[r2SCAN+rVV10] Pb3GeTe4 in #123: average volume per atom = 32.4 Å3/atom
[r²SCAN] FeCo2Sn3 in Pmma: volumetric mass density = 8.37 g cm⁻³, decomposition energy (negative if stable) = 141 meV/atom, atomization energy per atom = 3.92 eV per atom, N(EF) = 0.53 per eV per atom
[r²SCAN] Ag2HgGeSeS3 in #8, (001)-oriented surface (remark: may be polar): γ_surf = 0.87 J/m^2
[HSE06] SmCrB4 in #55 (remark: 4f levels left out): calculated bandgap = 0.00 eV
[r²SCAN] Ca2TiIrO6 in #14: total magnetic moment per atom = 0.00 μB/atom
[G₀W₀@r2SCAN (with r2SCAN's spin-orbit coupling added)] LiAgSiF6 in #163: calculated G0W0+SOC direct band gap = 7.62 eV, calculated difference between the direct and fundamental band gaps (G0W0+SOC) = 0.02 eV
[r²SCAN] Ca2SnGe2 in #127, (201)-oriented surface: γ_surf = 0.65 J/m^2
[RPA, on RPBE's structures] TaRu7 in #187, (0001)-oriented surface: E_ads^RPA(CO) = -1.67 eV
[r²SCAN] Ca2Ir in #225, (110)-oriented surface: γ_surf = 0.78 J/m^2
[r2SCAN+rVV10] TiNi2Cu in #59: volumetric mass density = 8.13 g cm⁻³, decomposition energy (negative if stable) = 22 meV/atom, atomization energy per atom = 5.05 eV per atom, N(EF) = 0.51 per eV per atom
[r2SCAN+U+rVV10] K2CuF4 in #64, (001)-oriented surface: γ_surf = 0.42 J/m^2
[r²SCAN] Li3PdCu3 in P63/m: modulus of rigidity = 28 GPa, Young modulus = 73 GPa
[r²SCAN] Zr4Ir2N in #227, (100)-oriented surface: work function = 3.44 eV
[r2SCAN+U] LiFeSi4O10 in P2/c, neutral Fe vacancy, Fe-rich: energy of formation = 9.46 eV
[r²SCAN] ThRh2Si2 in I4/mmm, (103) surface: γ_surf = 1.57 J/m^2
[r²SCAN] Lu11Y12PdO24(O2)12 in #8: largest local moment = 0.54 Bohr magnetons, μ0M = 0.01 T
[r²SCAN] cuprite Cu2O: modulus of rigidity = 8 GPa, Young modulus = 22 GPa; vs experiment: shear modulus = 10.3 GPa (Cu2O type, 293 K, Hill average from single-crystal elastic constants, ultrasonic pulse), Young's modulus = 30.12 GPa
[RPBE] In6Sn7 in #166, (01-15)-oriented surface: work function = 3.88 eV
[r2SCAN+rVV10] LuIrBr in P-3m1: total magnetic moment per atom = 0.00 μB/atom
[r²SCAN] Nb6Si5 in #72, (141)-oriented surface: γ_surf = 2.20 J/m^2
[r²SCAN] Ra5Ta4O15 in #164: average volume per atom = 15.1 Å3/atom
[r²SCAN] hollandite-type KAlTi3O8 in #8: average volume per atom = 11.3 Å3/atom
[r²SCAN] CaZnBi2 in P4/nmm, (101) surface: γ_surf = 0.39 J/m^2
[r²SCAN] Sc4CSe3 in #65: average volume per atom = 18.5 Å3/atom
[r²SCAN] GdPd2Ga in #62 (remark: the magnetic order is undecided): total magnetic moment per atom = 0.00 μB/atom
[HSE06] Ag7CuCr8Hf8S32 in #42: average volume per atom = 20.4 Å3/atom
[r2SCANh] Be16TeSe7S8 in #121: calculated bandgap = 3.27 eV
[GGA-PBEsol] Mg3BN3 in #194: total magnetic moment per atom = 0.00 μB/atom
[r2SCAN+rVV10] Zn2GeTe4 in #121, (100)-oriented surface: semilocal ionization energy = 5.49 eV, electron affinity at the semilocal level = 4.85 eV
[r²SCAN] In4Te3 in #58, spin-restricted: enthalpy of formation = -0.40 eV per atom; vs experiment: In4Te3 (Pnnm): formation enthalpy = -235.5 kJ/mol (powder, 298.15 K, bomb calorimetry of the reaction with Te to InTe)
[r²SCAN] PbMg3Ga8Sn4N16 in #119: electronic part of the relative permittivity at the r²SCAN level = 7.14
[r²SCAN] La2Ni2Bi in #65: volumetric mass density = 8.38 g cm⁻³, decomposition energy (negative if stable) = 121 meV/atom, atomization energy per atom = 4.45 eV per atom, N(EF) = 0.70 per eV per atom